{"formula": "La2Ni2In", "sg": "P4/mbm", "experimental value": "a = 7.645, c = 3.891 Å (tetragonal Mo2FeB2 type, single crystal, powder XRD)", "xc": "DFT (r2SCAN)", "lattice parameter a [angstrom]": 7.627, "length of lattice vector c [angstrom]": 3.868, "mass per unit volume [g/cm3]": 7.528, "average nearest-neighbour interatomic distance [angstrom]": 2.799, "minimum interatomic distance [angstrom]": 2.535}
{"formula": "NpAl3", "sg": "Pm-3m, cubic", "case": "Np-site Nb (NbNp), substituted fraction x = 1/8", "xc": "DFT-PBEsol", "remark": "not the ground state", "lattice parameter a [angstrom]": 4.177, "mean distance between the dopant and its 12 nearest neighbours [angstrom]": 2.904, "relative change in mean atomic volume [%]": -2.476}
{"formula": "BaAg2Sn2", "sg": "Fmmm", "experimental value": "BaAg2Sn2 (ThCr2Si2 type, I4/mmm): density = 7.47 g/cm³ (X-ray density, X-ray diffraction)", "xc": "DFT (r2SCAN)", "lattice parameter a [angstrom]": 6.845, "lattice constant b [angstrom]": 6.866, "length of lattice vector c [angstrom]": 11.50, "mass per unit volume [g/cm3]": 7.254, "average nearest-neighbour interatomic distance [angstrom]": 2.996, "avg. distance from Sn to its 5 NNs [angstrom]": 2.830}
{"formula": "chalcopyrite CuInS2", "sg": "I-42d, tetragonal", "case": "In-site Tl (TlIn), x_Tl = 10%", "xc": "DFT (r2SCAN)", "lattice parameter a [angstrom]": 5.532, "length of lattice vector c [angstrom]": 11.15, "mean distance between the dopant and its 4 nearest neighbours [angstrom]": 2.583, "relative change in mean atomic volume [%]": 0.531}